We ran HSE06 on a (110)-oriented TiTaNbIr surface (F-43m, no. 216) (6.7 Å thick) and found that its computed band gap is 0.00 eV.
When Ba4SrCa3Bi4 (I-42m, no. 121) is calculated with PBEsol, the computed band gap is 0.00 eV.
We ran HSE06 on ScZrNi2 (Fm-3m, no. 225) and found that its computed band gap is 0.00 eV.
We ran r2SCAN on B20 NiSi and found that its computed band gap is 0.00 eV. Experimentally, NiSi (Pnma) has a band gap of 0 eV (a metal, no gap).
We ran HSE06 on the (110) surface of AgSnSb (F-43m) (4.8 Å film) and found that its computed band gap is 0.00 eV.
We ran PBEsol+DMFT on IrRh2CoAl4 (R-3m) and found that its computed band gap is 0.00 eV.
We ran DD-r2SCANH on Na3YCl6 (R-3) and found that its computed band gap is 8.96 eV.
When a (010)-oriented Hf2TiMoN2 surface (Amm2, no. 38) (3.7 Å thick) is calculated with TM, the computed band gap is 0.00 eV.
When a (110)-oriented Al2SiTe surface (I-42d, no. 122) (18.9 Å thick) is calculated with HISS, the computed band gap is 1.37 eV.
When Ca4Sn2N (I41/amd, no. 141) is calculated with TM, the computed band gap is 0.00 eV.
When a two-dimensional (2D) nanosheet of Hf2PtSe3Te3 (Cm, no. 8) (1-layer slab) is calculated with HSE06+D3 (remark: doubtful: the cells may differ in a second way, such as a distortion that only some of them made, so their differences needn't come from the stated change), the computed band gap is 0.91 eV.
When PtPdTe2Se2 (Pc, no. 7) is calculated with rVV10, the computed band gap is 0.00 eV.